DFT results

PBE+D3(BJ) predicts that W3MoS8 [Imm2] (-2% uniaxial strain along [100]) has a lattice parameter a of 3.090 angstrom, a lattice constant b of 24.29 angstrom, a cell parameter along the c axis of 5.483 angstrom, a crystallographic density Dx of 7.297 g cm⁻³, a nearest-neighbor distance averaged over all atoms of 2.395 angstrom and a shortest center-to-vertex distance in the W coordination polyhedron of 2.395 angstrom. PBE gives Mn2AsCl [P-6m2] a lattice parameter a of 3.735 angstrom, a cell parameter along the c axis of 6.407 angstrom, a crystallographic density Dx of 4.725 g cm⁻³ and a nearest-neighbor distance averaged over all atoms of 2.619 angstrom. PBEsol gives Si2CGe [P3m1] (+0.75% uniaxial strain along [1-100]) a lattice parameter a of 3.396 angstrom, a cell parameter along the c axis of 18.01 angstrom, a crystallographic density Dx of 3.918 g cm⁻³, a nearest-neighbor distance averaged over all atoms of 2.052 angstrom, a shortest center-to-vertex distance in the Si coordination polyhedron of 1.893 angstrom and a maximum distance from Si to its first-shell neighbors of 2.337 angstrom. PBEsol gives Li2AgHF2 [P-3m1] a lattice parameter a of 2.909 angstrom, a cell parameter along the c axis of 8.161 angstrom, a crystallographic density Dx of 4.462 g cm⁻³, a nearest-neighbor distance averaged over all atoms of 2.083 angstrom, a shortest center-to-vertex distance in the H coordination polyhedron of 2.059 angstrom and a maximum distance from H to its first-shell neighbors of 2.059 angstrom. LDA predicts that ScInN2 [R-3m] has a lattice parameter a of 3.227 angstrom, a cell parameter along the c axis of 15.43 angstrom, a crystallographic density Dx of 6.724 g cm⁻³ and a nearest-neighbor distance averaged over all atoms of 2.246 angstrom. PBEsol predicts that L12 Pt3Sn [Pm-3m] has a lattice parameter a of 4.006 angstrom, a crystallographic density Dx of 18.18 g cm⁻³ and a nearest-neighbor distance averaged over all atoms of 2.833 angstrom. In experiments on Pt3Sn (Pm-3m), a = 4 Å (diffraction). PBEsol gives Sc2GaAlO6 [P-6m2] ((11-20)-plane biaxial strain: -3.6%) a lattice parameter a of 3.203 angstrom, a cell parameter along the c axis of 11.20 angstrom, a crystallographic density Dx of 4.553 g cm⁻³, a nearest-neighbor distance averaged over all atoms of 1.898 angstrom, a shortest center-to-vertex distance in the O coordination polyhedron of 1.806 angstrom and a maximum distance from O to its first-shell neighbors of 2.132 angstrom. PBE gives InGa3B4O12 [R32] ((0001)-plane biaxial strain: -0.8%) a lattice parameter a of 9.445 angstrom, a cell parameter along the c axis of 7.518 angstrom, a crystallographic density Dx of 4.797 g cm⁻³, a nearest-neighbor distance averaged over all atoms of 1.511 angstrom, a shortest center-to-vertex distance in the O coordination polyhedron of 1.366 angstrom and a maximum distance from O to its first-shell neighbors of 1.387 angstrom. PBE+U predicts that CsCoF3 [C2] has a lattice parameter a of 10.89 angstrom, a lattice constant b of 6.295 angstrom, a cell parameter along the c axis of 8.463 angstrom and a β angle of the conventional unit cell of 115.5 °. PBEsol predicts that PtAgCu2 [P2/m] ((001)-plane biaxial strain: +2%) has a lattice parameter a of 4.593 angstrom, a lattice constant b of 2.820 angstrom, a cell parameter along the c axis of 4.674 angstrom, a crystallographic density Dx of 12.61 g cm⁻³, a nearest-neighbor distance averaged over all atoms of 2.635 angstrom and a shortest center-to-vertex distance in the Pt coordination polyhedron of 2.635 angstrom. PBE predicts that rock-salt NbN has a lattice parameter a of 4.418 angstrom, a crystallographic density Dx of 8.232 g cm⁻³ and a nearest-neighbor distance averaged over all atoms of 2.209 angstrom. Experimentally, NbN (Fm-3m) has a = 4.419 Å (rock-salt) and a density of 8.47 g/cm³ (fcc). PBEsol predicts that PrScAgZn [P4mm] has a lattice parameter a of 3.329 angstrom, a cell parameter along the c axis of 7.498 angstrom, a crystallographic density Dx of 7.177 g cm⁻³ and a nearest-neighbor distance averaged over all atoms of 2.914 angstrom. PBE gives NbV4Pd4P4 [I4/m] a lattice parameter a of 10.34 angstrom and a cell parameter along the c axis of 3.456 angstrom. rev-vdW-DF2 gives CrPS4 [C2/m] ((001)-plane biaxial strain: -0.75%) a lattice parameter a of 10.81 angstrom, a lattice constant b of 7.167 angstrom, a cell parameter along the c axis of 6.111 angstrom, a crystallographic density Dx of 2.966 g cm⁻³, a nearest-neighbor distance averaged over all atoms of 2.113 angstrom and a shortest center-to-vertex distance in the Cr coordination polyhedron of 2.376 angstrom. In the lab, CrPS4 (C2/m) shows a = 10.857, b = 7.248, c = 6.142 Å (powder X-ray diffraction, on the paper's own axes). In the lab, unstrained CrPS4 (C2) shows a density of 2.88 g/cm³ (directly measured density). rev-vdW-DF2 predicts that ZrWMo2Se2Te6 [Pm] (at 8 GPa) has a lattice parameter a of 6.002 angstrom, a lattice constant b of 3.352 angstrom, a cell parameter along the c axis of 13.09 angstrom, a crystallographic density Dx of 8.767 g cm⁻³, a nearest-neighbor distance averaged over all atoms of 2.637 angstrom and a shortest center-to-vertex distance in the W coordination polyhedron of 2.544 angstrom. r2SCAN gives Cd3HgS4 [P3m1] (uniaxial [11-20] strain of +1%) a lattice parameter a of 4.172 angstrom, a cell parameter along the c axis of 13.55 angstrom, a crystallographic density Dx of 5.377 g cm⁻³, a nearest-neighbor distance averaged over all atoms of 2.552 angstrom, a shortest center-to-vertex distance in the Hg coordination polyhedron of 2.566 angstrom and a maximum distance from Hg to its first-shell neighbors of 2.575 angstrom.